Simulation summary

Crystal, Space group, System, Functional, Volume [Å^3/atom], experimental value
Cu1 Rh2 Si2, P4/mbm, -, r2SCAN+rVV10, 13, -
Ge2 Mg2 Si1, Cm, -, HSE06 hybrid DFT, 21, -
Bi1 Ga1 In2 P2, Cm, -, DFT (PBEsol), 27, -
Al1 As1 Ga2 P2, P3m1, biaxially strained by +2.4% in the (0001) plane, r2SCAN meta-GGA, 22, -
Hf2 O6 Pb1 Sr1, Imm2, -, MACE-MPA-0 (machine-learned potential), 14, -
ZrMo3N2, Amm2, -, HSE06 hybrid DFT, 13, -
HfIr2Ga, I4/mmm, -, HSE03+SOC, 16, -
Al1 N1 Ti2, R-3m, -, MS-B86bl, 13, -
LaRhP, P-6m2, -, r2SCAN meta-GGA, 21, -
Cu1 Ni1 Sb2, P-3m1, biaxially strained by -2% in the (11-20) plane, HSEsol, 17, unstrained Cu1 Ni1 Sb2 (P-3m1): volume 18.26 Å³/atom (diffraction)
Fe1 Ru1 Sn1 Zr1, F-43m, +2.4% uniaxial deformation along [110], HSEsol, 16, -
La4 O1, Pm-3m, -, HISS, 29, -
CH2N4, P1, -, HSE06+D3(BJ), 11, -
Y4Se3STe2, C2, -, r2SCAN meta-GGA, 32, -
Pb2 Sn1 Ta9, C2/m, -, DFT (PBEsol), 19, -
Cl6 Rb1 Sn2 Tl1, R3, -, DFT (PBEsol), 32, -